Computed values

- ScSi [Cmcm, No. 63], (130) surface, outer planes as cut: Sc/Si/Si/Sc at depths of 0.0/0.4/1.7/2.1 Å, axes: 4.0 × 9.9 × 3.7 Å: r2SCAN+rVV10//rev-vdW-DF2 (remark: not checked against measurements) work function φ 3.24 eV
- ZrSi2 [Cmcm, No. 63], (011) surface, outer planes as cut: Zr/Si2/Zr/Si at depths of 0.0/0.5/1.0/1.2 Å, axes: 3.7 × 14.8 × 3.7 Å: RPBE//rev-vdW-DF2 (remark: not checked against measurements) work function φ 3.66 eV [experiment: ZrSi2 (Cmcm): work function 4.1 eV]
- one-atom-thick Co film lattice-matched to Ru(0001): PBEsol (remark: the added element's arrangement is assumed) work function φ 4.76 eV
- Al3Ta [I4/mmm, No. 139], (211) surface, outer planes as cut: Al/Al/Ta/Al at depths of 0.0/0.4/0.8/1.3 Å, axes: 3.8 × 3.8 × 8.6 Å: rev-vdW-DF2 (remark: not checked against measurements) work function φ 4.62 eV [experiment: Al3Ta (phase not stated): work function 3 eV (1500 K, approximate)]
- bare TiC(100): r2SCAN on r2SCAN+rVV10 geometries work function φ 4.41 eV
- Al [Fm-3m, No. 225], (223) surface, unreconstructed, vicinal to (111): LDA on rescaled PBEsol geometries (remark: not checked against measurements) work function φ 4.29 eV [experiment: Al (Fm-3m): work function 4.2 eV (approximate)]
- WSi2 [I4/mmm], (001) surface, outer planes as cut: Si/W/Si/Si at depths of 0.0/1.3/2.6/3.9 Å, axes: 3.2 × 3.2 × 7.9 Å: optB88-vdW//rev-vdW-DF2 (remark: not checked against measurements) work function φ 4.71 eV [experiment: WSi2 (I4/mmm): work function 4.62 eV]
- Mo5Si3 [I4/mcm, No. 140], (110) surface, outer planes as cut: Mo2/Mo2Si2/Mo2/Si at depths of 0.0/1.4/2.7/3.6 Å, axes: 9.7 × 9.7 × 4.9 Å: r2SCAN+rVV10//rev-vdW-DF2 (remark: not checked against measurements) work function φ 3.84 eV
- CoSi [P213, No. 198], (201) surface, outer planes as cut: Si/Si/Co/Co at depths of 0.0/0.3/0.4/0.6 Å: r2SCAN+rVV10//rev-vdW-DF2 (remark: not checked against measurements) work function φ 4.74 eV [experiment: CoSi (P213): work function 4.87 eV (polycrystal)]
- NiSi [Pnma], (101) surface, outer planes as cut: Si/Si/Ni2/Ni at depths of 0.0/0.6/0.8/2.2 Å, axes: 5.2 × 3.4 × 5.6 Å: RPBE//rev-vdW-DF2 (remark: not checked against measurements) work function φ 4.86 eV [experiment: NiSi (Pnma): work function 4.82 eV]
- IrSi [Pnma, No. 62], (011) surface, outer planes as cut: Ir2/Ir2/Si2/Si2 at depths of 0.0/0.3/1.1/2.1 Å, axes: 5.6 × 3.3 × 6.3 Å: RPBE//rev-vdW-DF2 (remark: not checked against measurements) work function φ 4.91 eV [experiment: IrSi (Pnma): work function 5.08 eV (photoemission in UHV)]
- rhodium (111) surface with a quarter of its top-layer atoms replaced by aluminum: RPBE (remark: the added element's arrangement is assumed) work function φ 4.82 eV
- VAl3 [I4/mmm, No. 139], (103) surface, outer planes as cut: Al/V/Al/Al at depths of 0.0/0.6/1.1/1.7 Å, axes: 3.8 × 3.8 × 8.3 Å: r2SCAN+rVV10//rev-vdW-DF2 (remark: not checked against measurements) work function φ 4.37 eV
- MoSi2, (5 4 -3) surface, C11b structure, unreconstructed, vicinal to (110): PBEsol (remark: not checked against measurements) work function φ 4.20 eV
- RhSi [Pnma, No. 62], (011) surface, outer planes as cut: Si2/Rh2/Rh2/Si2 at depths of 0.0/0.7/1.0/1.7 Å, axes: 5.6 × 3.1 × 6.4 Å: rev-vdW-DF2 (remark: not checked against measurements) work function φ 4.88 eV
- Mo3Si [Pm-3n, No. 223], (110) surface, outer planes as cut: Mo2/Si2/Mo2/Mo2 at depths of 0.0/0.9/1.7/2.6 Å: optB88-vdW//rev-vdW-DF2 (remark: not checked against measurements) work function φ 4.18 eV